First-principles data

At the MACE-MPA-0 (machine-learned potential) level, Sr2PbTiO6 (P4/mmm) shows a modulus of rigidity (Hill average) of 73.83 GPa, an E_VRH of 186.4 GPa, a C11 of 250.9 GPa, a C12 of 70.74 GPa, a C13 of 70.17 GPa and a C33 of 254.8 GPa.
According to PET-OMat-S (machine-learned potential), RbKLa2S4 (C2/m) has a modulus of rigidity (Hill average) of 21.35 GPa and an E_VRH of 53.63 GPa.
According to MACE-MPA-0 (machine-learned potential), cubic ScTiIr6B (scandium titanium iridium boride) (F-43m) has a modulus of rigidity (Hill average) of 134.9 GPa, an E_VRH of 349.3 GPa, a C11 of 455.4 GPa, a C12 of 196.9 GPa and a C44 of 138.8 GPa.
At the PET-OMat-S (machine-learned potential) level, cubic Ir-Rh-Al compound Ir3RhAl4 (Im-3m) shows a modulus of rigidity (Hill average) of 100.3 GPa, an E_VRH of 261.0 GPa, a C11 of 318.9 GPa, a C12 of 168.3 GPa, a C44 of 121.6 GPa and a Poisson's ratio (Hill) of 0.301.
According to revPBE, chalcopyrite cadmium tin arsenide has a modulus of rigidity (Hill average) of 21.82 GPa, an E_VRH of 56.45 GPa, a C11 of 65.70 GPa, a C12 of 37.23 GPa, a C13 of 35.58 GPa and a C33 of 62.49 GPa. Measurements on it find a Young's modulus of 75 GPa.
According to PET-OMat-S (machine-learned potential), Fe5CoNi4 (C2/m) has a modulus of rigidity (Hill average) of 72.32 GPa, an E_VRH of 188.9 GPa, a Poisson's ratio (Hill) of 0.306, a polycrystalline longitudinal elastic wave velocity vl of 5.522 km s⁻¹, a vt (polycrystal) of 2.920 km s⁻¹ and a ΘD (elastic) of 434.1 K.
At the rigid-ion Morse (force field) level, Sn3SiO8 (P2) shows a modulus of rigidity (Hill average) of 99.26 GPa, an E_VRH of 258.1 GPa, a Poisson's ratio (Hill) of 0.300, a polycrystalline longitudinal elastic wave velocity vl of 7.321 km s⁻¹, a vt (polycrystal) of 3.913 km s⁻¹ and a ΘD (elastic) of 586.3 K.
According to SevenNet-l3i5 (machine-learned potential), tetragonal SnGeO4 (P-42_1m) has a modulus of rigidity (Hill average) of 100.5 GPa, an E_VRH of 255.2 GPa, a C11 of 231.0 GPa, a C12 of 133.5 GPa, a C13 of 139.6 GPa and a C33 of 434.5 GPa.
At the rigid-ion Morse (force field) level, trigonal titanium orthosilicate (P-3m1) shows a modulus of rigidity (Hill average) of 35.34 GPa, an E_VRH of 95.52 GPa, a C11 of 152.8 GPa, a C12 of 82.87 GPa, a C13 of 74.80 GPa and a C33 of 198.4 GPa.
At the MACE-MPA-0 (machine-learned potential) level, tetragonal Cs3BrI2 (P4/mmm) shows a modulus of rigidity (Hill average) of 5.20 GPa, an E_VRH of 13.35 GPa, a C11 of 21.38 GPa, a C12 of 4.41 GPa, a C13 of 4.72 GPa and a C33 of 22.77 GPa.
According to PET-MAD-S 1.6 (machine-learned potential), Al2AsP (P3m1) has a modulus of rigidity (Hill average) of 43.95 GPa, an E_VRH of 110.2 GPa, a C11 of 139.5 GPa, a C12 of 50.35 GPa, a C13 of 32.30 GPa and a C33 of 160.8 GPa.
According to PET-OMat-S (machine-learned potential), beta′-AgZn (Pm-3m) has a modulus of rigidity (Hill average) of 20.40 GPa, an E_VRH of 56.69 GPa, a C11 of 89.83 GPa, a C12 of 83.38 GPa, a C44 of 53.53 GPa and a Poisson's ratio (Hill) of 0.390. When it is measured, the C11 is 101.9 GPa (ultrasonic pulse-echo data of Matsuo 1980) and the C44 is 54.8 GPa (ultrasonic pulse-echo data of Matsuo 1980).
According to r2SCAN meta-GGA, trigonal YScAlN3 (yttrium scandium aluminum nitride) (P3m1) (lattice fixed to that of YScGaN3) has a modulus of rigidity (Hill average) of 100.4 GPa, an E_VRH of 253.8 GPa, a C11 of 330.0 GPa, a C12 of 119.0 GPa and a C13 of 77.05 GPa.
According to PW91, GaAlAsSb (P3m1) (remark: doubtful) has a modulus of rigidity (Hill average) of 29.19 GPa, an E_VRH of 73.89 GPa, a C11 of 90.68 GPa, a C12 of 38.47 GPa, a C13 of 24.09 GPa and a C33 of 119.3 GPa.
According to SevenNet-l3i5 (machine-learned potential), rhombohedral Zn2SnGeO6 (R3) has a modulus of rigidity (Hill average) of 79.14 GPa, an E_VRH of 206.9 GPa, a C11 of 316.0 GPa, a C12 of 146.1 GPa, a C13 of 110.7 GPa and a C33 of 258.3 GPa.
According to SevenNet-l3i5 (machine-learned potential), tetragonal InLiO (indium lithium oxide) (P4/mmm) has a modulus of rigidity (Hill average) of 51.64 GPa, an E_VRH of 128.8 GPa, a C11 of 174.4 GPa, a C12 of 20.92 GPa, a C13 of 25.68 GPa and a C33 of 295.3 GPa.
At the DFT (PBE) level, tetragonal PbAl2TiO6 (lead aluminum titanium oxide) (P4/mmm) shows a modulus of rigidity (Hill average) of 107.7 GPa, an E_VRH of 270.4 GPa, a C11 of 314.1 GPa, a C12 of 152.9 GPa and a C13 of 103.8 GPa.
At the PET-OMAD-S (machine-learned potential) level, Pb4AsTe2Br (P-1) (P-1 order) shows a modulus of rigidity (Hill average) of 18.03 GPa, an E_VRH of 46.41 GPa, a highest Γ-point phonon frequency of the simulation cell of 133.9 cm^-1 and an energy per atom referenced to the C2/m atomic arrangement of -0.876 meV per atom.
According to GFN1-xTB (tight binding), monoclinic Ga5AlN6 (gallium aluminum nitride) (Cm) has a modulus of rigidity (Hill average) of 52.13 GPa, an E_VRH of 132.8 GPa, a Poisson's ratio (Hill) of 0.273, a hardness (Vickers, empirical estimate) of 7.872 GPa, a polycrystalline longitudinal elastic wave velocity vl of 5.810 km s⁻¹ and a vt (polycrystal) of 3.245 km s⁻¹.
According to SevenNet-0 (machine-learned potential), orthorhombic NbTi2SnO8 (niobium titanium tin oxide) (Imm2) has a modulus of rigidity (Hill average) of 77.85 GPa, an E_VRH of 204.8 GPa, a Poisson's ratio (Hill) of 0.315, a polycrystalline longitudinal elastic wave velocity vl of 7.462 km s⁻¹, a vt (polycrystal) of 3.875 km s⁻¹ and a ΘD (elastic) of 570.1 K.
According to PET-OMat-S (machine-learned potential), orthorhombic Pd-Ag-Sn compound PdAg5Sn2 (Pmm2) has a modulus of rigidity (Hill average) of 19.53 GPa, an E_VRH of 54.18 GPa, a Poisson's ratio (Hill) of 0.387, a polycrystalline longitudinal elastic wave velocity vl of 3.304 km s⁻¹, a vt (polycrystal) of 1.417 km s⁻¹ and a ΘD (elastic) of 179.1 K.
According to PET-MAD-S 1.6 (machine-learned potential), trigonal GaAl2Sb3 (gallium aluminum antimonide) (P3m1) has a modulus of rigidity (Hill average) of 26.64 GPa, an E_VRH of 67.94 GPa, a C11 of 91.57 GPa, a C12 of 32.62 GPa, a C13 of 26.90 GPa and a C33 of 97.52 GPa.
According to SevenNet-0 (machine-learned potential), rhombohedral TaSi4C5 (R3m) has a modulus of rigidity (Hill average) of 97.13 GPa, an E_VRH of 251.2 GPa, a C11 of 349.4 GPa, a C12 of 127.6 GPa, a C13 of 119.5 GPa and a C33 of 392.0 GPa.
According to PBEsol+D3(BJ), trigonal InAlN2 (indium aluminum nitride) (P3m1) has a modulus of rigidity (Hill average) of 73.60 GPa, an E_VRH of 191.9 GPa, a C11 of 262.1 GPa, a C12 of 109.9 GPa and a C13 of 97.98 GPa.